DFT results

| Compound | Space group | Case | experiment | Functional | Remark | Result |
|---|---|---|---|---|---|---|
| CaCd2P2 | P-3m1 | - | - | PET-OMAD-S (machine-learned potential) | without LO-TO splitting | ω_max(Γ) 249 1/cm |
| Ni2In-type CaH2 | P6_3/mmc, #194 | - | - | PBE+D3(BJ) | - | calculated band gap 0.6 eV |
| SbSeI | Pnma | +2.4% biaxial strain in the (100) plane | - | PBE+D3(BJ) | - | total energy per atom referenced to zero strain 4.728 meV per atom; half-trace of the in-plane stress tensor (compression negative) 0.986 GPa |
| PdPtSe2S2 | - | two-dimensional structure, +0.75% uniaxial strain along the shortest lattice vector | - | DFT-PBE | - | total energy per atom referenced to zero strain 0.349 meV per atom; in-plane uniaxial stress (+ tensile, − compressive) 0.385 N/m |
| HfSi3O8 | C222, #21 | - | - | DFT-r2SCAN | - | lowest zone-center optical phonon frequency (negative if imaginary) 115.9 1/cm; mean clamped-ion dielectric constant 3.402; orientationally averaged refractive index in the long-wavelength limit 1.845 |
| Ag3Cr2NiO6 | C2/m, #12 | - | - | PBE+U | - | formation enthalpy -1.4 eV atom⁻¹ |
| Zr2VWSe8 | - | sheet, +3.6% biaxial strain in its plane | - | DFT-PBE | not the ground state; doubtful | net spin moment 0.2 Bohr magnetons per atom |
| H12CuSiN2O6 | P-1 | - | - | rev-vdW-DF2 | - | directionally averaged hole effective mass (harmonic mean) 2.130 m_0; maximum spin magnetic moment on a single atom 0.574 μ_B |
| CdZn2P2 | P-42m, #111 | - | - | DFT-PBEsol | - | length of lattice vector a 5.751 Å; c 5.877 Å; ρ 5.213 g/cm³; nearest-neighbor distance averaged over all atoms 2.477 Å; shortest Cd–X distance (X in the first shell) 2.607 Å; first-shell Cd bond distance (max.) 2.938 Å |
| cobalt blue (CoAl2O4) | - | (001) biaxial strain, ε_∥ = +3.6%, ε_⊥ = 0 | unstrained CoAl2O4 (spinel, Fd-3m): ordered moment 2.4 μB (powder, for Co, 1.6 K, zero-field 59Co NMR with measured hyperfine coupling) | DFT-PBEsol | - | maximum spin magnetic moment on a single atom 2.363 μ_B; total energy per atom referenced to zero strain 31.72 meV per atom; half-trace of the in-plane stress tensor (compression negative) 13.86 GPa |
| HfNbN2 | P4/mmm, #123 | lattice fixed to that of HfZrN2 | - | PET-OMat-S (machine-learned potential) | - | compression modulus 223 GPa |
| BAs | P6_3/mmc, #194 | (0001) biaxial strain, ε = +1% | unstrained BAs (F-43m): volume 13.63 Å³/atom (diffraction) | DFT (LDA) | - | volume 18 Å³ per atom |